Calculated properties

hafnium mononitride (HfN) in Fm-3m, in the TiN lattice | PBEsol (remark: without LO-TO splitting) | highest zone-center phonon frequency 715 cm-1
rutile-type tantalum dioxide | PBEsol | density of states within about 0.2 eV of the Fermi level 0.406 states/eV per atom
CaMg2Bi2 in P-3m1 | r2SCAN | elastic constant C33 68.28 GPa | elastic constant C44 26.99 GPa | Poisson's ratio (Hill average) 0.226 | longitudinal speed of sound in a polycrystal 3.635 km/s | transverse speed of sound in a polycrystal 2.164 km/s | elastic Debye temperature 229.3 K
In<sub>6</sub>NP<sub>5</sub> in P31m | MACE-MPA-0 (machine-learned potential) | formation energy -0.15 eV/atom
CdCrO2 in P4/mmm | rev-vdW-DF2 (remark: not the ground state) | density of states within about 0.2 eV of the Fermi level 0.613 states/eV per atom | mean Fermi velocity 2.353 10⁵ m/s | spin polarisation near the Fermi level 79.61 % | largest spin moment on one atom 2.860 μB
CdClCsI<sub>2</sub> in Pmmm, -0.5% (010) biaxial strain | PBE | longest distance from Cs to its first shell of neighbours 4.464 Å | strain normal to the (010) plane 0.291 %
boron phosphide (BP), isolated sheet | PET-OMAD-S+D3(BJ) (machine-learned potential) | mean in-plane Young's modulus of the sheet 130.8 N/m
InGaS2 in P3m1 | PBE+D3(BJ) | mean electron effective mass 0.16 m_e
As<sub>3</sub>Ga<sub>2</sub>In<sub>4</sub>P<sub>3</sub> in Cm, -1% (001) biaxial strain | HSE06@PBE | calculated smallest direct gap 1.016 eV
PPbS<sub>3</sub> in P2<sub>1</sub>/c, in the PbPSe<sub>3</sub> lattice | mBJ | calculated smallest direct gap 3.412 eV; vs experimental value: unstrained PPbS3 (monoclinic, P21/c): band gap 2.46 eV
rock-salt CsH in Fm-3m | r2SCAN | volume 32.6 Å³/atom; vs experimental value: volume 32.40 Å³/atom (diffraction)
LaScHf2O7 in C2, +0.8% uniaxial strain along [010] | PBEsol | mean electron effective mass 0.51 m_e
ordered YGa<sub>0.5</sub>In<sub>0.5</sub>N<sub>2</sub> in R3m, in the Y<sub>2</sub>ScInN<sub>4</sub> lattice | PBEsol | calculated band gap 1.00 eV
ordered Hf<sub>0.5</sub>Zr<sub>0.5</sub> in P-6m2 | LDA | density of states within about 0.2 eV of the Fermi level 0.924 states/eV per atom
CrRb<sub>4</sub>S<sub>4</sub> in P-43m | PBEsol | formation energy -0.95 eV/atom
AgGaY<sub>2</sub> in P4/mmm, at a pressure of 1.5 GPa | PBEsol | lowest optical phonon at the zone centre (negative if imaginary) 99.98 cm⁻¹